First-principles data

Q: What does DFT-r2SCAN give for NbRh (space group Pmma)?
A: The cell volume per atom is 15.7 A^3/atom.
When it is measured, the volume is 15.25 Å³/atom (diffraction).

Task: estimate the DFT-r2SCAN result for orthorhombic intermetallic Sr2Cu5Al5 (space group Pmmm, no. 47).
Answer: cell volume per atom 17.5 A^3/atom

Q: What does DFT-r2SCAN give for Co3Ni5 (space group P2/m)?
A: The cell volume per atom is 10.6 A^3/atom.

Task: estimate the DFT-r2SCAN result for HfCuGa (space group P63/mmc).
Answer: cell volume per atom 16.0 A^3/atom

Q: What does DFT-r2SCAN give for Sr2Pd9Sn4 (space group P-3m1)?
A: The cell volume per atom is 20.4 A^3/atom.

Q: What does DFT-r2SCAN give for orthorhombic PuTcPH2 (space group Cmcm, no. 63)?
A: The cell volume per atom is 11.8 A^3/atom.

Q: What does DFT-r2SCAN give for tetragonal BaCu4TiO(PO4)4 (space group P4/nmm, no. 129)?
A: The cell volume per atom is 12.3 A^3/atom.
Experiment gives BaCu4TiO(PO4)4 (P4212) a volume of 12.16 Å³/atom (294 K, diffraction).

Q: What does DFT-r2SCAN give for cubic intermetallic YMgRh2 (space group Fm-3m, no. 225)?
A: The cell volume per atom is 17.4 A^3/atom.

Q: What does DFT-r2SCAN give for BaNi4Ga2 (space group P42/mnm)?
A: The cell volume per atom is 15.8 A^3/atom.

Q: What does DFT-r2SCAN give for hexagonal intermetallic ZrNiZn (space group P-62m, no. 189)?
A: The cell volume per atom is 15.4 A^3/atom.

Task: estimate the DFT-r2SCAN result for cubic Ra2NpAmO6 (radium neptunium americium oxide) (space group Fm-3m, no. 225).
Answer: cell volume per atom 17.6 A^3/atom

Task: estimate the r2SCAN+U result for monoclinic Tl2AcNp3O12 (thallium actinium neptunium oxide) (space group C2/m, no. 12).
Answer: cell volume per atom 17.5 A^3/atom

Task: estimate the DFT-r2SCAN result for Sr2Au3ZnSn4 (space group P-4m2).
Answer: cell volume per atom 24.8 A^3/atom

Task: estimate the DFT-r2SCAN result for orthorhombic Ba2B5O9Cl (space group Pnn2, no. 34).
Answer: cell volume per atom 13.3 A^3/atom
Experimentally, it has a volume of 13.24 Å³/atom (293 K, diffraction).

Task: estimate the DFT-r2SCAN result for BiAuOTe (space group P4/nmm).
Answer: cell volume per atom 21.1 A^3/atom

Q: What does r2SCAN+rVV10 give for cubic K3Pb4Cl12 (potassium lead chloride) (space group Im-3, no. 204)?
A: The cell volume per atom is 33.6 A^3/atom.

Task: estimate the r2SCAN+rVV10 result for monoclinic In2NbCl4F2 (space group C2/m, no. 12).
Answer: cell volume per atom 23.3 A^3/atom

Q: What does r2SCAN+U give for monoclinic Na3UI2Cl6 (space group C2/m, no. 12)?
A: The cell volume per atom is 32.2 A^3/atom.

Q: What does DFT-r2SCAN give for cubic intermetallic GdRh2 (space group Fd-3m, no. 227)?
A: The cell volume per atom is 17.7 A^3/atom.

Task: estimate the DFT-r2SCAN result for orthorhombic intermetallic Y4Pt3Cu (space group Pmm2, no. 25).
Answer: cell volume per atom 22.1 A^3/atom

Task: estimate the r2SCAN+rVV10 result for triclinic CuRhCl4 (copper rhodium chloride) (space group P-1, no. 2).
Answer: cell volume per atom 20.2 A^3/atom

Q: What does DFT-r2SCAN give for orthorhombic Li3AlGeO5 (space group Pna2_1, no. 33)?
A: The cell volume per atom is 10.3 A^3/atom.

Task: estimate the DFT-r2SCAN result for tetragonal intermetallic Sc4ZrGa5 (space group P4/mmm, no. 123).
Answer: cell volume per atom 18.6 A^3/atom

Q: What does DFT-r2SCAN give for tetragonal Y2Fe2B2CN (space group P4mm, no. 99)?
A: The cell volume per atom is 12.1 A^3/atom.